formula	space group	system	method	result	measured
half-Heusler NbRuSb	-	-	r²SCAN	lattice parameter a 6.162 angstrom; density 8.965 g/cm^3; avg. NN distance rNN 2.668 angstrom; smallest interatomic separation 2.668 angstrom	a = 6.137 Å (experimental value quoted from Evers et al.)
Al2Cu	Immm	-	MACE-MPA-0 (machine-learned potential)	atomic volume 14.6 Å³ per atom	Al2Cu (I4/mcm): volume = 14.96 Å³/atom (diffraction)
rock-salt aluminum nitride	-	(1 1 0) surface plane, 7.2 Å thick	PBE+D3(BJ)	computed direct gap Eg,dir 0.735 eV	AlN (F-43m): smallest direct gap = 5.93 eV (film, spectroscopic ellipsometry)
RuIr2NiAl4	No. 166	(10-10) surface plane, 4.8 Å thick	GGA-PBEsol	E_surf 2.56 J m-2	-
tetragonal germania	-	(0 0 1) surface plane, 4.3 Å thick	DFT-LDA	ionization energy 6.98 eV	-
MgSnO3	-	(0001) film, about 10 Å thick, with Zn for the outermost Mg	HSEsol	computed direct gap Eg,dir 4.078 eV	-
Cs2SnCl2I4	No. 139	-	GGA-PBEsol	maximum phonon frequency at Γ (simulation cell) 267.6 1/cm	-
IrPtSi2	Pmn21	(100) surface, 7.1 Å film	rev-vdW-DF2	E_surf 2.25 J m-2	-
Ru2Si	No. 62	(1 0 0) surface plane, 7.9 Å thick	r²SCAN	avg. NN distance rNN 2.438 angstrom; slab thickness between the outermost nuclei 6.942 angstrom; smallest interatomic separation 2.353 angstrom	-
chalcopyrite beryllium silicon nitride	No. 122	(1 1 0) surface plane, 8.6 Å thick	rSCAN	ionization energy 6.51 eV	-
Na4TiO4 (sodium orthotitanate)	No. 2	-	GGA-PBEsol	atomic volume 14.0 Å³ per atom	-
phenacite-type germanium(IV) nitride	-	sulfur replacing nitrogen (SN) (site 1 of 2), 1 in every 16 substituted	GGA-PBE	lattice parameter a 8.261 angstrom; unit-cell edge length c 3.193 angstrom; mean dopant–neighbour distance over the 3 closest atoms 2.317 angstrom; ΔV_atom/V_atom 4.829 %	-